First-principles data

Task: estimate the r2SCAN+rVV10 result for bromine chloride (BrCl) in C2/m.
Answer: theoretical band gap 0.8 eV

Q: What does HSE06 give for Na<sub>2</sub>YAuO<sub>3</sub> in P4/mmm?
A: The theoretical band gap is 2.0 eV.

Task: estimate the r2SCAN result for AcNb<sub>4</sub>O<sub>6</sub> in P4/mmm.
Answer: theoretical band gap 0.0 eV

Task: estimate the an optimally tuned hybrid with spin-orbit coupling result for Tl<sub>2</sub>HgSnS<sub>4</sub> in I-42m.
Answer: theoretical band gap 1.4 eV

Q: What does HSEsol give for CsLaHfO4 in Pnma?
A: The theoretical band gap is 4.9 eV.

Q: What does r2SCAN give for CaMg<sub>2</sub>TeO<sub>6</sub> in P-1?
A: The theoretical band gap is 3.7 eV.

Task: estimate the HSE06 result for Tl2AgAsS4 in I-42m.
Answer: theoretical band gap 1.6 eV

Task: estimate the r2SCANh result for CaSbO2Br in P21/m.
Answer: theoretical band gap 4.2 eV

Task: estimate the HSE06 result for YbTaO4 in C2/c.
Answer: theoretical band gap 4.6 eV

Task: estimate the r2SCAN result for strontium hexafluorozirconate (SrZrF<sub>6</sub>) in P4<sub>2</sub>/m.
Answer: theoretical band gap 7.3 eV

Task: estimate the r2SCAN result for Ca<sub>2</sub>VO<sub>4</sub>Cl in Pbcm.
Answer: theoretical band gap 3.9 eV

Task: estimate the HSE06 with spin-orbit coupling result for NaNpGeO<sub>6</sub> in P312.
Answer: theoretical band gap 2.6 eV

Q: What does r2SCAN give for Hf4Os5Sn in R-3m?
A: The theoretical band gap is 0.3 eV.

Task: estimate the HSE06 result for CaW2O7 in R-3m.
Answer: theoretical band gap 6.0 eV

Q: What does PBE give for CrSbSe in P213?
A: The theoretical band gap is 0.7 eV.

Q: What does G0W0 with spin-orbit coupling give for potassium hexafluoroplatinate (K<sub>2</sub>PtF<sub>6</sub>) in P-3m1?
A: The theoretical band gap is 6.8 eV.

Task: estimate the DD-r2SCANH result for K<sub>3</sub>Sc(O<sub>2</sub>)<sub>3</sub> in R-3c.
Answer: theoretical band gap 6.6 eV

Task: estimate the r2SCAN+rVV10 result for PaNS in P4/nmm (no spin).
Answer: theoretical band gap 0.2 eV

Task: estimate the r2SCAN+rVV10 result for LaBi2O4Cl in P4/mmm.
Answer: theoretical band gap 1.6 eV
When LaBi2O4Cl (P21/c) is measured, the band gap is 2.79 eV (powder, optical absorption edge).

Task: estimate the r2SCAN result for Ga2(BO3)F3 in P21212.
Answer: theoretical band gap 4.8 eV

Q: What does PBE give for copper(II) oxide (CuO) in P4<sub>2</sub>/m?
A: The theoretical band gap is 0.0 eV.

Q: What does r2SCAN give for ThCo<sub>3</sub> in R-3m?
A: The theoretical band gap is 0.0 eV.

Q: What does HSEsol give for AgBe2BSe4 in No. 121?
A: The theoretical band gap is 2.9 eV.

Task: estimate the HSE06 result for Na<sub>2</sub>AgPO<sub>4</sub> in I-42m.
Answer: theoretical band gap 3.4 eV